Calculated properties

According to rVV10, V4W2MnFe [Pmm2] has a net magnetic moment of 0.01 μB per atom.
According to DFT (LDA), VFe [Pm-3m] has a net magnetic moment of 0.36 μB per atom. As measured, it has a saturation moment per atom of 0.41 μB (saturation magnetisation).